First-principles data

With r2SCAN+rVV10, we obtain for titanium indium antimonide (Ti5In2Sb) (space group I4/mcm, no. 140) a calculated band-gap energy of 0.00 eV.

Calculations on P4O6S4 (space group I-4c2, no. 120) with r²SCAN yield an ε_elec from r2SCAN of 2.92.

Calculations on gallium(III) sulfide (Ga2S3) (space group R-3c, no. 167) with HSE06 yield a calculated smallest direct band-gap energy Eg,dir of 1.79 eV, a D_calc of 4.33 g/cm3 and an energy relative to the most stable decomposition products of 190 meV atom⁻¹. In the lab, Ga2S3 (Cc) shows a density of 3.75 g/cm³. In the lab, Ga2S3 (monoclinic, Cc) shows a band gap of 3.05 eV (single crystal, 300 K, thermoreflectance).

With HSE06, we obtain for n = 2 Ruddlesden–Popper Sr3Ti2O7 a calculated smallest direct band-gap energy Eg,dir of 3.73 eV.

With r²SCAN, we obtain for MgCu2-type ZrFe2 a modulus of elasticity in shear of 85 GPa and a modulus of elasticity in tension of 211 GPa. In experiments on it, the shear modulus is 75.6 GPa (C15 Laves, polycrystal, corrected for porosity, ultrasonic pulse-echo) and the Young's modulus is 186 GPa (polycrystal, sound velocities).

With r²SCAN, we obtain for strontium manganese antimonide (SrMn2Sb2) (space group I4/mmm, no. 139) a modulus of elasticity in shear of 14 GPa and a modulus of elasticity in tension of 37 GPa.

With r2SCAN, under hydrostatic pressure, we obtain for YCoSn intermetallic (space group Pnma, no. 62) a B (hydrostatic compression) of 77 GPa.

With r²SCAN, we obtain for Nb2V2CoNi (space group Amm2) a D_calc of 8.10 g/cm3, an energy relative to the most stable decomposition products of 24 meV atom⁻¹, an E_coh of 5.41 eV atom⁻¹ and a DOS at EF of 0.93 per eV per atom.